tetragonal Be₃MgO₄ (space group I4̄2m), ε_biax = -1% in the (100) plane | MACE-MPA-0 (machine-learned potential) | volume 8.1 Å³/atom
hexagonal C₂SiW (space group P6₃mc), ε_biax = +3% in the (0001) plane | PBE | lattice constant a 3.199 Å | lattice constant c 11.09 Å | density 7.972 g/cm³ | mean distance to the nearest neighbour 1.970 Å | shortest distance from W to its first shell of neighbours 2.059 Å | longest distance from W to its first shell of neighbours 2.119 Å
tetragonal Al₁₀NbTi₂W₃ (space group P4mm), ε_biax = -1.5% in the (110) plane | PET-OMAD-S (machine-learned potential) | energy relative to the unstrained cell 7.199 meV/atom | mean in-plane stress, positive in tension -5.168 GPa
Mn2Co5Pt3 (space group P3m1) | PBEsol (remark: doubtful) | energy of formation 0.09 eV/atom
tungsten diselenide (WSe₂), freestanding sheet | LDA | ionization energy 5.35 eV
monoclinic HfPtS₂Se₂ (space group Pm) | r²SCAN+rVV10 (remark: without LO-TO splitting) | top optical phonon 331 cm-1
TaW (space group Cmmm) | r2SCAN | volume 16.8 Å³/atom
MnPd (space group Pm-3m) | PBE (remark: not the ground state) | density of states within about 0.2 eV of the Fermi level 0.517 states/eV per atom | mean Fermi velocity 6.459 10⁵ m/s | largest spin moment on one atom 4.339 μB; vs experiment: MnPd (CuAuI type, P4/mmm): ordered moment = 4.4 μB (for Mn, 298 K, neutron diffraction)
orthorhombic AlAs₂In₂P (space group Imm2) | PBEsol | hole mass (harmonic mean over directions) 0.113 m_e
trigonal Co₅FePd₂ (space group P3m1) | MACE-MPA-0 (machine-learned potential) (remark: without LO-TO splitting) | top optical phonon 244 cm-1
cubic potassium iodide (KI) (space group Pm3̄m) | PBE | Poisson's ratio (Hill average) 0.315; vs experiment: KI (Fm-3m): Poisson's ratio = 0.265 (298.15 K)
tetragonal AgBaFTe (space group P4/nmm) | PBEsol | static permittivity 14.2